Computed values

According to r2SCAN, Sr2CrMoO5 (I4mm) has a computed electronic band gap of 0.0 eV.
At the r2SCAN+U level, KLuTi2O6 (R-3) shows a computed electronic band gap of 3.9 eV.
At the PBE level, cubic antiperovskite Mn3AgN shows a computed electronic band gap of 0.0 eV.
According to r2SCAN, molybdenum tribromide (R-3) has a computed electronic band gap of 2.3 eV.
At the HSEsol level, KSr3GeCl3 (Pm-3m) shows a computed electronic band gap of 0.5 eV.
According to HSE06, Hg3AlAsTe3 (R3m) has a computed electronic band gap of 0.6 eV.
According to HSE06, TlBSe3 (Cc) has a computed electronic band gap of 1.6 eV.
According to r2SCAN+rVV10, CsLiBrCl (Cmcm) has a computed electronic band gap of 5.5 eV.
At the r2SCAN level, GdRuB2 (Pnma) shows a computed electronic band gap of 0.0 eV.
According to HSE06, Mg3SiSe4Cl2 (Pnma) has a computed electronic band gap of 3.8 eV.
According to r2SCAN, lanthanum iodide (P-62m) has a computed electronic band gap of 2.6 eV. Experiment gives LaI3 (Cmcm) a band gap of 3.3 eV.
According to r2SCAN, Cs2NiGeBr6 (R3m) has a computed electronic band gap of 1.5 eV.
At the HSE06 with spin-orbit coupling level, ZnInSnN3 (Cm) shows a computed electronic band gap of 0.8 eV.
At the r2SCAN level, MnSn3Se4 (R3) shows a computed electronic band gap of 1.0 eV.
At the DD-r2SCANH level, inverse spinel Mg2TiO4 (Imma) shows a computed electronic band gap of 5.5 eV.
At the DD-r2SCANH with spin-orbit coupling level, Lu2YO3F3 (P-3m1) shows a computed electronic band gap of 8.3 eV.
At the r2SCAN level, Mn3IrSi (P213) shows a computed electronic band gap of 0.0 eV.
According to r2SCAN+U, NaMnBr4 (Fdd2) has a computed electronic band gap of 0.8 eV.
At the HSE06 level, AgPbSeF (Cmme) shows a computed electronic band gap of 1.8 eV.
At the r2SCAN+rVV10 level, Mn3(NH3)Se3 (P21/m) shows a computed electronic band gap of 1.9 eV.
According to HSE06, HgSc2F8 (C2/m) has a computed electronic band gap of 5.4 eV.
At the GW (G₀W₀@r2SCAN) level, K2MgSc2S5 (R3m) (start: r²SCAN) shows a computed electronic band gap of 3.0 eV.
According to HSEsol, MgZn2BeTe4 (I-4) has a computed electronic band gap of 2.8 eV.
According to DD-RSH-CAM with spin-orbit coupling, Ge2SeS (Pmn21) has a computed electronic band gap of 1.4 eV. Experiment gives Ge2SeS (alloy, Pnma) a band gap of 1.28 eV (optical absorption).